{"compound": "TaSnS4", "space_group": "P2/m", "method": "PBE+D3(BJ)", "V/N [A^3/atom]": 21}
{"compound": "BaCaHf₂O₆", "space_group": "Amm2", "method": "DFT (r2SCAN)", "mass per unit volume [g/cm3]": 7.383, "average nearest-neighbour interatomic distance [Å]": 2.156, "a [Å]": 8.244, "b [Å]": 5.822, "unit-cell edge length c [Å]": 5.908, "avg. NN distance at the Hf site (6 neighbors) [Å]": 2.074}
{"compound": "Ba₄BiSb", "space_group": "I4mm", "method": "DFT (PBEsol)", "electronic density of states near the Fermi level (within about 0.4 eV) [states/eV per atom]": 0.555}
{"compound": "Ca₂O₆PbTi", "space_group": "P4/mmm", "method": "DFT (PBE)", "remark": "doubtful", "direction-averaged hole mass m_h (harmonic mean) [m₀]": 1.367}
{"compound": "Cl₆CsRbS", "space_group": "P4/nmm", "method": "LAK", "remark": "doubtful: it includes the strain energy of another functional's geometry", "energy relative to the F4̄3m ordering [meV per atom]": -4.219}
{"compound": "ilmenite-type manganese metastannate", "space_group": "R3̄", "system": "(0001)-plane biaxial strain: -3%", "method": "LDA+U", "largest single-site spin moment (m_max) [μB]": 4.598}
{"compound": "lithium chloride", "space_group": "P6₃mc", "system": "under 3 GPa", "method": "DFT (LDA)", "V/N [A^3/atom]": 18, "expt.": "LiCl (Fm-3m) at ambient pressure: volume = 17.00 Å³/atom (diffraction)"}
{"compound": "L10 FeNi", "space_group": "P4/mmm", "method": "LAK", "electronic density of states near the Fermi level (within about 0.2 eV) [states/eV per atom]": 0.606, "average band velocity magnitude at E_F [10⁵ m/s]": 5.060, "spin polarisation near the Fermi level [%]": -57.88, "largest single-site spin moment (m_max) [μB]": 3.024, "expt.": "Fe0.5Ni0.5 (alloy, Fm-3m): ordered moment = 2.54 μB (single crystal, for Fe, 300 K, disordered, neutron scattering)"}
{"compound": "Sb2PAs", "space_group": "P-4m2", "method": "DFT (PBE)", "min. optical phonon freq. at Γ (imag. as negative) [cm^-1]": 29.03}
{"compound": "Hg₂MgSe₃", "space_group": "Immm", "method": "PET-OMAD-S (machine-learned potential)", "V/N [A^3/atom]": 22}
{"compound": "Ge₃La₂Ru₆Si", "space_group": "P6̄m2", "system": "-3.6% biaxial (0001) strain at constant perpendicular cell length", "method": "DFT (PBEsol)", "electronic density of states near the Fermi level (within about 0.4 eV) [states/eV per atom]": 0.835, "mean in-plane stress σ_∥ (positive = tensile) [GPa]": -16.75}
{"compound": "MgO₃Zn₂", "space_group": "P3̄m1", "system": "+4.5% biaxial (0001) strain at constant perpendicular cell length", "method": "GW (G0W0 from PBE)", "calculated band gap [eV]": 2.8, "expt.": "MgO3Zn2 (alloy, P63mc): band gap = 3.99 eV (film, optical transmission)"}
{"compound": "Hf2ZrTiS8", "system": "sheet", "method": "DFT (PBEsol)", "CBM effective mass [m₀]": 0.49}
{"compound": "Cd₆S₅Se", "space_group": "P4̄m2", "method": "PET-OMAD-S+D3(BJ) (machine-learned potential)", "V/N [A^3/atom]": 25}
{"compound": "defect chalcopyrite Al₂HgSe₄", "space_group": "I4̄", "system": "(110)-plane biaxial strain: -3%", "method": "DFT (PBEsol)", "V/N [A^3/atom]": 24, "expt.": "unstrained Al2HgSe4 (I-4): volume = 24.99 Å³/atom (diffraction)"}
{"compound": "CoNiO₄Sn", "space_group": "Imma", "method": "DFT (r2SCAN)", "largest single-site spin moment (m_max) [μB]": 2.630}
{"compound": "ScGe2SbTe5", "space_group": "P3m1", "system": "+3% biaxial strain in the (0001) plane", "method": "rev-vdW-DF2", "a [Å]": 4.340, "unit-cell edge length c [Å]": 16.65, "mass per unit volume [g/cm3]": 5.810, "average nearest-neighbour interatomic distance [Å]": 2.963, "minimum distance from Te to its nearest neighbors [Å]": 2.914, "longest Te bond length in the first coordination shell [Å]": 3.277}
{"compound": "Mn₄O₈Pb", "space_group": "C2/m", "method": "DFT (r2SCAN)", "largest single-site spin moment (m_max) [μB]": 4.170}
{"compound": "MoSn2S6", "space_group": "C2/m", "system": "-3.6% biaxial strain in the (001) plane, other dimensions held", "method": "rev-vdW-DF2", "total magnetic moment per atom [μB/atom]": 0.1}
{"compound": "FeMn₂Ni₅", "space_group": "Pmmm", "method": "MEAM (force field)", "min. optical phonon freq. at Γ (imag. as negative) [cm^-1]": 127.8}
{"compound": "Co7PtPd6", "space_group": "P4/mmm", "method": "DFT (PBEsol)", "a [Å]": 2.634, "unit-cell edge length c [Å]": 25.66, "mass per unit volume [g/cm3]": 11.62, "average nearest-neighbour interatomic distance [Å]": 2.612, "minimum distance from Co to its nearest neighbors [Å]": 2.608, "longest Co bond length in the first coordination shell [Å]": 2.634}
{"compound": "S₄SnV", "space_group": "P3̄m1", "method": "r2SCAN+rVV10", "largest single-site spin moment (m_max) [μB]": 1.288}
{"compound": "LaScO3", "space_group": "P3m1", "method": "DFT (PBEsol)", "calculated direct band gap [eV]": 3.766, "expt.": "LaScO3 (Pnma): band gap = 6.0 eV (onset of optical conductivity)"}
{"compound": "Cu3Au-type PbPt₃", "system": "constrained to the Pt₃Sn lattice", "method": "DFT (PBEsol)", "density of states at the Fermi level [states/eV per atom]": 0.291, "average band velocity magnitude at E_F [10⁵ m/s]": 3.086, "Hill-averaged shear modulus G_H [GPa]": 67.92, "modulus of elasticity (Hill average) [GPa]": 187.6, "c11 [GPa]": 330.7, "c12 [GPa]": 228.8}
{"compound": "GaAlN2", "space_group": "P3m1", "system": "-2.4% biaxial strain in the (10-10) plane, other dimensions held", "method": "DFT (PBE)", "strain energy E_s [meV per atom]": 18.75, "mean in-plane stress σ_∥ (positive = tensile) [GPa]": -11.69}
{"compound": "AgInPdTi", "space_group": "F4̄3m", "method": "SCAN", "electronic density of states near the Fermi level (within about 0.2 eV) [states/eV per atom]": 0.567, "average band velocity magnitude at E_F [10⁵ m/s]": 3.321}
{"compound": "La₃O₆Y", "space_group": "Cm", "method": "DFT (PBE)", "remark": "doubtful: it includes the strain energy of another functional's geometry", "ΔH_f [eV per atom]": -3.5}
{"compound": "K₃NbSe₉Ta₂", "space_group": "P4/mmm", "method": "r2SCAN+D3(BJ)-ATM", "ΔH_f [eV per atom]": -0.9}
{"compound": "CrNbS₄", "space_group": "P6̄m2", "system": "under 2 GPa", "method": "rVV10", "remark": "doubtful; without LO-TO splitting", "highest phonon wavenumber at q = 0 (without LO–TO splitting) [cm^-1]": 441}
{"compound": "CaTiMoO6", "space_group": "P312", "method": "DFT (PBEsol)", "ΔH_f [eV per atom]": -2.7}
{"compound": "TiSSe", "system": "sheet, on the lattice of ZrSSe", "method": "hybrid DFT (HSE06)", "remark": "doubtful", "ionization potential (IP) [eV]": 6.3}
{"compound": "Mn3O4", "space_group": "Fd-3m", "method": "CHGNet 0.3.0 (machine-learned potential)", "min. optical phonon freq. at Γ (imag. as negative) [cm^-1]": -451.2}